Calculated properties

Task: estimate the r²SCAN result for a neutral Be vacancy in BeH2 (I-42d) (48-atom cell).
Answer: max. displacement of host atoms 2.456 angstrom

Q: What does HSE06 give for a tin dopant on a silicon site (Sn$_{\mathrm{Si}}$) (11-fold site) in Fe$_{3}$Al$_{2}$Si$_{3}$ (P$\bar{1}$, No. 2) (8.33% Sn substitution)?
A: The calculated max. energy gap near E$_{F}$ is 0.914 eV and the calculated energy gap between occupied and unoccupied states is 0.914 eV.
When undoped Fe3Al2Si3 (P-1) is measured, the band gap is 0.18 eV (polycrystal, Arrhenius plot of resistivity).

Task: estimate the PBEsol result for ScTiIrCo (F-43m).
Answer: density of states within about 0.4 eV of the Fermi energy 0.682 states/eV per atom, spin polarisation of the electronic states near the Fermi level 18.34 % and largest atomic spin magnetic moment 0.981 μB

Task: estimate the HSE06 result for a (10$\bar{1}$1)-oriented surface of PdAu$_{2}$ (R$\bar{3}$m, No. 166) (8.6-Å-thick slab).
Answer: calculated electronic band gap 0.00 eV

Q: What does PBEsol give for the (110) surface of Cd2Mn3O8 (C2/m) (15.1 Å film) (remark: not the ground state)?
A: The electron affinity χ is 4.93 eV.

Q: What does PBEsol give for a (010)-oriented surface of Ca$_{3}$Zn (Pnma, No. 62) (9.9-Å-thick slab)?
A: The electron work function is 2.68 eV.

Task: estimate the HSE06 result for Fr$_{2}$MgSeS (Ima2, No. 46).
Answer: calculated electronic band gap 2.90 eV

Q: What does r²SCAN give for Ti2C (I41/amd)?
A: The density of states within about 0.4 eV of the Fermi energy is 0.482 states/eV per atom.

Task: estimate the HSE06 result for a neutral Mo-on-Ir antisite (site 2 of 3) in Mo2CrIr5 (Amm2) (32-atom cell, from the pure elements) (remark: doubtful: it includes the strain energy of another functional's geometry).
Answer: E$_{f}$ 0.88 eV

Task: estimate the WC result for an iodine dopant on a selenium site (I$_{\mathrm{Se}}$) in Cu$_{2}$CdSiS$_{2}$Se$_{2}$ (Fmm2, No. 42) (1/8 substitution) (remark: doubtful: it includes the strain energy of another functional's geometry).
Answer: energy of substitution 1.69 eV

Task: estimate the r2SCAN+D3(BJ)-ATM result for a (101)-oriented surface of Cs$_{2}$TeCl$_{4}$I$_{2}$ (I4/mmm, No. 139) (6.3-Å-thick slab).
Answer: γ$_{surf}$ 0.11 J m⁻²

Q: What does r2SCAN+SOC give for Au12AgIn3 (Amm2)?
A: The density of states within about 0.4 eV of the Fermi energy is 0.297 states/eV per atom.